Computed values

r2SCAN predicts that tetragonal double perovskite Sr2GaSbO6(101) surface (terminated by a half layer of Ga, with O beneath) has a filled surface states above valence top of 0.53 eV and a tensile surface stress averaged over directions of -2.0 N/m.

r2SCAN with HSE06 band edges gives an O interstitial in clinopyroxene magnesium metagermanate (in the growth that favours it most) (remark: further charges may be stable) a formation energy with Fermi level at valence band top (charge +2) of 3.30 eV, a formation energy with Fermi level at valence band top (charge +1) of 2.81 eV, a formation energy with Fermi level at valence band top (charge 0) of 3.65 eV, a formation energy with Fermi level at valence band top (charge -1) of 6.49 eV and a formation energy with Fermi level at valence band top (charge -2) of 9.20 eV.

r2SCAN+rVV10 gives alpha-tin selenide in Pnma a formation energy of -0.5 eV/atom. When it is measured, the formation enthalpy is -89.96 kJ/mol.

r2SCAN with HSE06 band edges gives Ni replacing In in ordered In0.125Al0.875N in Cm a zero phonon line (hole capture at charge -1) of 2.73 eV, a relaxation energy (hole capture at charge -1) of 0.53 eV, a mean phonon energy (hole capture at charge -1) of 78 meV, a lower bound on the Huang Rhys factor (hole capture at charge -1) of 6.8, a classical barrier to nonradiative capture (hole capture at charge -1) of 2.30 eV and an emission peak if radiative (hole capture at charge -1) of 2.20 eV.

r2SCAN with HSE06 band edges predicts that a B vacancy in Sr3SbBO3 in P63/mmc (in the growth that favours it most) has a formation energy with Fermi level at valence band top (charge 0) of 7.18 eV, a formation energy with Fermi level at valence band top (charge -1) of 7.25 eV, a formation energy with Fermi level at valence band top (charge -2) of 8.09 eV and a formation energy with Fermi level at valence band top (charge -3) of 9.36 eV.

r2SCAN with HSE06 band edges gives K replacing Rb in RbOH·H2O in Cmc21 (in the growth that favours it most) a formation energy with Fermi level at valence band top (charge 0) of 0.04 eV.

r2SCAN+rVV10 with HSE06 band edges predicts that Li replacing Cd in CdAlSbTe in R3m has a transition level above valence band (0/-1) of 0.05 eV and a transition level below conduction band (0/-1) of 1.73 eV.

r2SCAN gives a random alloy of Al3.5Bi0.5C3 in R-3m (remark: The cell didn't keep the structure that is given, since its atoms moved up to 0.9 Å from their sites, so its values are those of a distorted form) a mean lengths of the given structures bonds (Al–C) of 2.07 Å and a mean lengths of the given structures bonds (Bi–C) of 2.42 Å.